Simulation summary

As measured, Sr2ZnSn2OS6 (P-421m) has a band gap of 3.52 eV. HISS gives Sr2ZnSn2OS6 (P-421m) (on the r2SCAN structure) a theoretical least direct gap of 3.70 eV.
In the lab, ZrB2 (P6/mmm) shows a C33 of 436.1 GPa (single crystal, 300 K), a C44 of 247.5 GPa (single crystal, 300 K) and a C66 of 255.4 GPa (single crystal, 300 K, rectangular parallelepiped resonance). HSE06+D3 predicts that AlB2-type ZrB2 (P6/mmm) has an elastic constant C33 of 501 GPa, an elastic constant C44 of 300 GPa and an elastic constant C66 of 298 GPa.
As measured, Na2B4O7 (P-1) has a volume of 11.34 Å³/atom (298 K, diffraction). r²SCAN+D3 predicts that α-Na$_2$B$_4$O$_7$ has a volume of 11 Å³ per atom.
HSEsol predicts that LuNi2B2C (I4/mmm) has a volume of 10 Å³ per atom.
When Cs2CdSn3Se8 (P212121) is measured, the volume is 33.44 Å³/atom (293 K, diffraction). vdW-DF3-opt2 predicts that Cs$_2$CdSn$_3$Se$_8$ (P2$_1$2$_1$2$_1$, #19) has a volume of 33 Å³ per atom.
DFT-HSE06 gives Tl$_4$Ta$_2$S$_{11}$ (P-1, #2) (on the r2SCAN+rVV10 structure) a theoretical least direct gap of 2.19 eV.
revPBE+D3 predicts that AgBiP$_2$Se$_6$ (R-3, #148) has a formation energy of -0.2 eV per atom.
When V5Ge3 (I4/mcm) is measured, the formation enthalpy is -331.8 kJ/mol (tetragonal, 298 K). DFT-PBEsol predicts that V$_5$Ge$_3$ (I4/mcm, #140) has a formation energy of -0.4 eV per atom.
Measurements on ZrC (Fm-3m) find a bulk modulus of 214.2 GPa (NaCl type (B1), 298 K, porous sample, density 6.118 g/cm3). BEEF-vdW gives rocksalt ZrC a bulk modulus of 222 GPa.
Experimentally, Gd2O3 (C2/m) has an optical gap of 5.1 eV (roughly, at an unstated temperature, by electron energy-loss spectroscopy, on a thinned polycrystal). optB88-vdW gives bixbyite Gd$_2$O$_3$ a theoretical least direct gap of 3.16 eV.
In experiments on CoBr2 (P-3m1), the bulk modulus is 24.9 GPa. r²SCAN+U+rVV10, Reuss's bound, as under hydrostatic pressure predicts that CdI2-type CoBr$_2$ has a bulk modulus of 22 GPa.
optB88-vdW predicts that GdRh$_2$Si$_2$ (I4/mmm, #139) has a spin moment of Gd of 7.00 μB.
LAK gives CsLaP$_4$O$_{12}$ (P2$_1$, #4) a lattice constant a of 7.268 Å, a lattice constant b of 9.341 Å, a lattice constant c of 8.853 Å and a cell angle β of 99.36 degrees.
revPBE gives Ti$_2$GeC MAX phase (P6$_3$/mmc, #194) a volume of 14 Å³ per atom.
When CdTe (F-43m) is measured, the refractive index is 2.67 (infrared). revPBE+D3 predicts that CdTe (remark: of the electrons alone, at long wavelengths) has a refractive index of 2.89 and a birefringence of 0.000.
In the lab, CsTbCdSe3 (Cmcm) shows a band gap of 2.67 eV (single crystal, (010) face). BEEF-vdW gives CsTbCdSe$_3$ (Cmcm, #63) (remark: 4f levels left out) a theoretical band gap of 2.1 eV.
Experimentally, TlCl (Pm-3m) has a shear modulus of 9.3 GPa, a Young's modulus of 24 GPa, a Poisson's ratio of 0.33 (CsCl type, 300 K, Hill average from single-crystal constants, ultrasonic pulse), a C11 of 40.3 GPa (cubic, single crystal, 298 K) and a C12 of 15.5 GPa (cubic, single crystal, 298 K). r²SCAN+rVV10 gives B2 TlCl an isotropic shear modulus of 13.3 GPa, an isotropic Young's modulus of 35.0 GPa, an isotropic Poisson's ratio of 0.317, an elastic constant C11 of 51.1 GPa, an elastic constant C12 of 22.3 GPa and an elastic constant C13 of 22.3 GPa.
HSE06+D3 gives Ba$_2$ZnSi$_2$O$_7$ (C2/c, #15) a formation energy of -3.0 eV per atom.
OFR2 predicts that TaMn2 (P63/mmc) (remark: in its own antiferromagnetic order) has a magnetic moment of 0.0 μB per atom.
r²SCAN+D3 predicts that rock-salt CaSe (Fm-3m) has an isotropic shear modulus of 37.7 GPa, an isotropic Young's modulus of 91.9 GPa, an isotropic Poisson's ratio of 0.217, an elastic constant C11 of 125 GPa, an elastic constant C12 of 18.9 GPa and an elastic constant C13 of 18.9 GPa.
When LaTe (Fm-3m) is measured, the volume is 32.91 Å³/atom (diffraction). r²SCAN0 gives B1 LaTe a volume of 34 Å³ per atom.
Experimentally, ZnB12O24H10 (P21/c) has a volume of 8.94 Å³/atom (296 K, diffraction). SCAN gives ZnB12O24H10 (P21/c) a volume of 9 Å³ per atom.
Experimentally, ZnAl2O4 (Fd-3m) has a volume of 9.44 Å³/atom (diffraction). vdW-DF3-opt2 gives gahnite (ZnAl$_2$O$_4$) a volume of 10 Å³ per atom.
rev-vdW-DF2 predicts that Ni2ZrAl (Fm-3m) has a spin moment of Ni of 0.00 μB.
In the lab, BaHo2CuO5 (Pnma) shows a = 12.182, b = 5.663, c = 7.134 Å (diffraction, on the paper's own axes). r²SCAN+D3 gives BaHo$_2$CuO$_5$ (Pnma, #62) a lattice constant a of 12.063 Å, a lattice constant b of 5.618 Å and a lattice constant c of 7.070 Å.
In experiments on AgI (F-43m), a = 6.47 Å (cF8). DFT-r2SCAN predicts that zincblende AgI has a lattice constant a of 6.576 Å.
optB86b-vdW predicts that BaIn$_2$O$_4$ (P2$_1$/c, #14) has a formation energy of -2.1 eV per atom.
When LaSi (Pnma) is measured, the volume is 25.16 Å³/atom (diffraction). rVV10 gives FeB-type LaSi a volume of 26 Å³ per atom.
optB88-vdW gives L12 LaPd3 (Pm-3m) a formation energy of -0.8 eV per atom.
Experiment gives SrSe (Fm-3m) a = 6.246 Å (rock salt). OFR2 gives NaCl-type SrSe a lattice constant a of 6.205 Å.
As measured, Pt2Al3 (P-3m1) has a = 4.207, c = 5.173 Å (Ni2Al3 type, powder XRD with LaB6 standard). HSEsol gives Pt2Al3 (P-3m1) a lattice constant a of 4.198 Å and a lattice constant c of 5.130 Å.
Measurements on CoP (Pnma) find a = 5.6 Å (oP8, on the paper's own axes). HSE06+D3 predicts that orthorhombic CoP has a lattice constant a of 4.961 Å, a lattice constant b of 3.166 Å and a lattice constant c of 5.421 Å.